Simulation summary

PBEsol predicts that Zn5HgSe3Te3 (P3m1) has a volume of 26.2 Å³ per atom.
PET-OMAD-S (machine-learned potential) predicts that Ti5C3P2 (R-3m) has a volume of 11.7 Å³ per atom.
SevenNet-0 (machine-learned potential) predicts that Fe2PtPdNi4 (P4/mmm) has a volume of 12.4 Å³ per atom.
PBEsol gives YLaO3 (R-3) (-1.5% equibiaxial strain in (11-20)) a volume of 15.4 Å³ per atom.
PET-OMat-S (machine-learned potential) gives Pt7Mn (I4/mmm) (uniaxial [110] strain of +0.5%) a volume of 15.4 Å³ per atom.
rVV10 predicts that GaCuSeTe (R3m) has a volume of 25.4 Å³ per atom.
LDA gives C8H7Cl4N2O2 (P21/m) (at 3 gigapascals) a volume of 9.7 Å³ per atom. In the lab, C8H7Cl4N2O2 (P21/m) at ambient pressure shows a volume of 11.99 Å³/atom (100 K, diffraction).
PET-OMat-S (machine-learned potential) gives Cr2Ni3Ir3 (Fmmm) a volume of 12.7 Å³ per atom.
r2SCAN gives Bi4CuAu4 (I-42m) (at 2 gigapascals) a volume of 23.6 Å³ per atom.
SOGGA gives BaCaTaNbO6 (F-43m) (+3% uniaxial strain along [001]) a volume of 13.3 Å³ per atom.
HSE06 predicts that BaAl2GeO6 (R-3) has a volume of 13.1 Å³ per atom.
r2SCAN predicts that TaTi2C (P63/mmc) (at 20 gigapascals) has a volume of 13.0 Å³ per atom.